Computed values

compound, space group, theory, result, experiment
Co6OF11, Amm2, r2SCAN+U, electron density of states mass 11 m_e; effective density of conduction states at 300 K 8.8e+20 per cm³; distance to the next conduction band of its spin 0.18 eV; distance to the conduction bottom of the other spin 2.11 eV; hole mass 20 m_e; hole density of states mass 14 m_e, -
GaCo2Se4, Fd-3m, r²SCAN, volume 19 Å³/atom, -
Ta2O5, P2/m, r²SCAN, volume 13 Å³/atom, Ta2O5 (Pmmm): volume 12.73 Å³/atom (diffraction)
AgYSb2, P4/nmm, r²SCAN, energy of formation -0.7 eV/atom, -